Simulation summary

Compound & Symmetry & System & measured & Functional & Remark & Volume per atom [Å³ per atom] \\
\hline
monoclinic Sn₆PbSi₃ (tin lead silicide) & Cm & uniaxial strain ε = -1.5% along [100] & - & DFT (r2SCAN) & - & 30.4 \\
ScGaN2 & Fd-3m & - & - & SevenNet-l3i5 (machine-learned potential) & - & 10.7 \\
MnHgSe2 & Cm & - & - & DFT (PBE) & - & 27.6 \\
orthorhombic Ru-Ni-Al compound RuNiAl₂ & Pmn2₁ & - & - & MACE-MPA-0 (machine-learned potential) & doubtful: it relaxed to a cell whose proportions differ from the given one's by over 8% & 14.2 \\
ScIn2AlO6 & R3 & - & - & DFT (r2SCAN) & - & 11.3 \\
hexagonal CdS (cadmium sulfide) & P6₃mc & external pressure of 0.5 GPa & CdS (F-43m) at ambient pressure: volume = 24.81 Å³/atom (diffraction) & DFT-LDA & - & 23.5 \\
cubic SiSn & Fm3̄m & - & - & DFT (PBEsol) & - & 21.8 \\
cubic LaFeO3 & Pm-3m & at 5 GPa & LaFeO3 (Pnma) at ambient pressure: volume = 12.14 Å³/atom (275 K, diffraction) & DFT (r2SCAN) & doubtful & 11.4 \\
monoclinic HfZrSe₄ (hafnium zirconium selenide) & C2/m & under biaxial strain of +0.5% in the (100) plane & - & PBE+D3(BJ) & - & 24.5 \\
orthorhombic Ca₃ZnO₄ (calcium zinc oxide) & Imm2 & - & - & MACE-MPA-0 (machine-learned potential) & - & 15.7 \\
PdAs2 & Pa-3 & - & volume = 17.81 Å³/atom (diffraction) & MACE-MPA-0 (machine-learned potential) & - & 18.8 \\
orthorhombic Sr-Cu-Pt compound SrCuPt & Imma & - & - & SevenNet-0 (machine-learned potential) & - & 19.5 \\